First-principles data

According to PBEsol, D4 AgSbTe2 has a computed band gap of 0.00 eV. In experiments on AgSbTe2 (alloy, Fm-3m), the band gap is 0.3 eV (optical reflectance).